Computed values

With PBEsol, we obtain for a 2D slab of Hf<sub>2</sub>S<sub>2</sub>SeTe (biaxially strained in plane by +1.5%) an average electron effective mass of 0.38 mₑ.

Calculations on orthorhombic CuSb<sub>2</sub>TlZn (space group #47) with PBE yield a cell volume per atom of 25.9 Å3/atom.

Calculations on tetragonal O<sub>4</sub>ScTa (space group #119) with GW (G0W0 from PBE) yield a computed minimum direct band gap of 4.424 eV.

Calculations on hexagonal AlC<sub>2</sub>GeSc<sub>4</sub> (space group #187) (-3% strain applied along the [0001] axis) with PET-OMat-S (machine-learned potential) yield an E<sub>strain</sub> of 8.870 meV atom⁻¹ and a longitudinal stress in uniaxial tension (+) or compression (−) of -5.244 GPa.

Calculations on tetragonal MnO<sub>6</sub>Sr<sub>2</sub>Zr (space group #123) with PBEsol yield a cell volume per atom of 12.6 Å3/atom.

Calculations on orthorhombic O<sub>3</sub>PbTi (space group #38) with PBEsol yield a ρ of 8.177 g/cm3, a ⟨d<sub>NN</sub>⟩ of 1.988 Å, a cell parameter a of 3.889 Å, a lattice constant b of 5.581 Å and a cell length c of 5.672 Å. As measured, O3PbTi (tetragonal perovskite, P4mm) has a density of 7.97 g/cm³.

With LDA, we obtain for orthorhombic MgO<sub>2</sub>Zn (space group #26) (-0.8% strain applied along the [100] axis) an average electron effective mass of 0.27 mₑ.

Calculations on monoclinic GeRu<sub>2</sub>Si (space group #4) (+1.6% strain applied along the [010] axis) with HSE06@PBE (remark: doubtful: the step to a band edge, which was taken from another method's bands, may not hold here) yield a computed minimum direct band gap of 0.303 eV. Experiment gives unstrained RuSi0.5Ge0.5 (alloy, P213) a band gap of 0.2 eV (electrical transport).

Calculations on tetragonal S<sub>2</sub>Si (space group #122) (cell parameters taken from GeS<sub>2</sub>) with LDA yield a min. optical phonon freq. at Γ (imag. as negative) of 109.3 cm⁻¹, a mean clamped-ion dielectric constant of 5.503, a n<sub>avg</sub> (long-wavelength limit, mean over directions) of 2.346 and a refractive index difference n<sub>e</sub> − n<sub>o</sub> of 0.103.

Calculations on orthorhombic B<sub>4</sub>MnTa (space group #47) with PBEsol yield a ρ of 9.233 g/cm3, a ⟨d<sub>NN</sub>⟩ of 1.922 Å, a cell parameter a of 3.044 Å, a lattice constant b of 3.173 Å, a cell length c of 5.198 Å and an average of the 12 shortest interatomic distances from the Ta site of 2.376 Å.

Calculations on tetradymite-type Sb<sub>2</sub>SeTe<sub>2</sub> (space group #166) with PBE+D3(BJ) yield a cell volume per atom of 29.7 Å3/atom. Measurements on Sb2SeTe2 (R-3m) find a volume of 30.32 Å³/atom (302 K, diffraction).

Calculations on monoclinic CHf<sub>2</sub>N<sub>3</sub>Ti<sub>2</sub> (space group #8) with PBE yield a DOS within ~0.2 eV of E<sub>F</sub> of 0.365 states/eV per atom.